DFT results

crystal, space group, system, functional, remark, volume [Å³/atom], expt.
Hf1 O4 Si1, "F-43m, no. 216", -, SevenNet-0 (machine-learned potential), -, 23.3, Hf1 O4 Si1 (I41/amd): volume = 10.73 Å³/atom (diffraction)
As1 Cu1 K2, "Cmcm, no. 63", at 4.5 GPa, optB88-vdW, -, 24.1, -
Pb1 Te1, "P63/mmc, no. 194", -, r2SCAN, -, 35.2, Pb1 Te1 (Fm-3m): volume = 33.73 Å³/atom (diffraction)
Ge2SiC, P-4m2, +1% biaxial strain in the (001) plane, PBE, -, 17.2, -
ordered Ba0.5Sr0.5TiO3, "Imm2, no. 44", +2.4% uniaxial strain along [100], PET-MAD-S 1.6 (machine-learned potential), -, 12.7, -
KHSO4, P21/c, -, MACE-MPA-0 (machine-learned potential), -, 15.6, "KHSO4 (Pbca): volume = 13.96 Å³/atom (294 K, diffraction)"
Zn3Hg3S3TeSe2, P31m, -, PBEsol, -, 24.8, -
B2 TiRu, "Pm-3m, no. 221", -, CHGNet 0.3.0 (machine-learned potential), -, 14.7, volume = 14.42 Å³/atom (diffraction)
4H-Cu, -, -, MACE-MPA-0 (machine-learned potential), -, 12.0, Cu (Fm-3m): volume = 11.50 Å³/atom (diffraction)
Ge1 Hg1 Li4 O4, "C2/m, no. 12", -, PBE, -, 11.4, -
RbF, Pm-3m, -, RPBE, -, 22.6, RbF (Fm-3m): volume = 22.43 Å³/atom (diffraction)
WVO4, Cmmm, -, PET-OMat-S (machine-learned potential), doubtful: it relaxed to a cell whose proportions differ from the given one's by over 8%, 11.5, -
Te1 Zn1, "F-43m, no. 216", -, r2SCAN, -, 28.5, volume = 28.22 Å³/atom (diffraction)
Ga1 Te4 V1, "P2/m, no. 10", -0.5% uniaxial strain along [001], PBE+D3(BJ), -, 25.6, -
2H-CuInO2, -, -, MACE-MPA-0 (machine-learned potential), -, 14.4, CuInO2 (R-3m): volume = 13.60 Å³/atom (diffraction)
Cl2 Cu2 P2 Si1, "Fmm2, no. 42", -, PBE+D3(BJ), -, 20.9, -